| Compound | Symmetry | Case | expt. | Method | Remark | Result |
|---|---|---|---|---|---|---|
| high-temperature clinoenstatite (MgSiO3) | C2/c | (001)-oriented surface, 7.4 Å thick | - | PBEsol | - | ionization energy 5.93 eV |
| Ti3Al | P63/mmc | Fe substituting for Al, 1 in 6 | - | PBEsol | - | lattice parameter a 5.660 Å; c-axis length 4.602 Å; mean distance between the dopant and its 12 nearest neighbours 2.792 Å; relative change in volume per atom -1.070 % |
| Li4H8O4Br3Cl | Pm | Ni at the Li position (site 3 of 3), 25% Ni-doped | - | PBEsol | - | lattice parameter a 5.472 Å; lattice parameter b 7.698 Å; c-axis length 5.504 Å; mean distance between the dopant and its 2 nearest neighbours 2.013 Å; relative change in volume per atom -2.301 % |
| Hf2Sn2TeS3Se4 | P1 | - | - | PBEsol | doubtful: it includes the strain energy of another functional's geometry | alloy formation enthalpy from the C2 parent compounds HfSnS2Se2 and HfSnTe2Se2 2.326 meV atom⁻¹ |
| Hf8C5 | R-3m | - | - | MACE-MPA-0 (machine-learned potential) | - | formation energy per atom -0.81 eV per atom |
| PdPtSiGe | Pmc21 | - | - | MACE-MPA-0 (machine-learned potential) | - | G_Hill 49.95 GPa; VRH Young's modulus 134.3 GPa; highest phonon frequency at q = 0 for the cell used in the calculation 322.0 cm⁻¹; alloy formation enthalpy from the Pmc21 parent compounds PdPtGe2 and PdPtSi2 4.824 meV atom⁻¹ |
| ZnInAlO4 | R3m | (11-20)-oriented surface, 6.6 Å thick | - | r2SCAN | - | calculated minimum direct energy gap 2.417 eV |
| TiCrN2 | P4/mmm | - | - | PBE | - | lattice parameter a 2.976 Å; c-axis length 4.181 Å; density ρ 5.735 g/cc; average nearest-neighbor distance ⟨d_NN⟩ 2.090 Å; smallest interatomic separation 2.090 Å |
| Co2AlSi2 | P-3m1 | (0001)-oriented surface, 9.3 Å thick | - | PBE | - | average nearest-neighbor distance ⟨d_NN⟩ 2.318 Å; height difference between the highest and lowest nuclei in the film 7.687 Å; smallest interatomic separation 2.270 Å |
| BiSbSe3 | - | two-dimensional crystal | - | HSE06 | - | calculated electronic band gap 1.14 eV |
| ZrTiAl2Sb2 | F222 | neutral Ti vacancy, 36-atom cell | - | PBE | - | average outward movement of the atoms coordinating the defect site 0.005 Å; greatest distance moved by any host atom 0.111 Å |
| GeSi7 | P-43m | neutral Li in an interstitial position, Si-rich environment, 32 atoms per supercell | - | PBEsol | - | formation enthalpy 0.12 eV |
| SrCu2N2 | P2/m | (110)-oriented surface, 12.5 Å thick | - | PBE+D4 | doubtful: it includes the strain energy of another functional's geometry | E_surf 0.21 J m-2 |
| ZnCd5S6 | P31m | - | - | SevenNet-0 (machine-learned potential) | - | volume per atom 25.2 A^3/atom |
| RbFeMo2O8 | P-3m1 | (10-10)-oriented surface, 9.7 Å thick | - | PBEsol+U | - | net magnetic moment μ 0.42 μB/atom |
| GaP | - | (110)-oriented surface, 11.7 Å thick | ionisation energy = 6.01 eV ((110) face) | WC | - | ionization energy 5.34 eV |
| dhcp Pd | P63/mmc | - | Pd (Fm-3m): density = 12 g/cm³ (at STP) | PBEsol | - | lattice parameter a 2.737 Å; c-axis length 9.029 Å; density ρ 12.07 g/cc; average nearest-neighbor distance ⟨d_NN⟩ 2.737 Å; smallest interatomic separation 2.737 Å |
| SiO2 | Cc | (010)-oriented surface, 4.4 Å thick | SiO2 (amorphous): ionisation energy = 9.4 eV | PBE | - | ionization energy 8.26 eV |
| Ge4Si | C2/m | (100)-oriented surface, d_slab = 5.8 Å, hydrogen termination | - | PBE | - | distance between the slab's top and bottom atomic planes, not counting H 4.654 Å; shortest distance between non-H atoms 2.359 Å |
| tetragonal BaSnF4 | - | two-dimensional crystal, 2L | - | PBEsol | - | CBM depth below vacuum 2.30 eV |
| NiTeSe | P3m1 | neutral H in an interstitial position, 27-site supercell, all Δμ = 0 relative to the elemental phases | - | optB88-vdW | doubtful: it includes the strain energy of another functional's geometry | formation enthalpy 1.01 eV |
| Fe3C | - | (100) film, about 8 Å thick | - | PBE | - | work function φ 4.13 eV |
| HfZr2Ti3NiAl2 | Amm2 | - | - | PBEsol | - | volume per atom 17.7 A^3/atom |
| polar orthorhombic ZrO2 | - | - | ZrO2 (phase not stated): band gap = 5.8 eV | r2SCAN | - | calculated largest gap near E_F 4.400 eV; calculated ε(lowest unoccupied) − ε(highest occupied) 4.400 eV |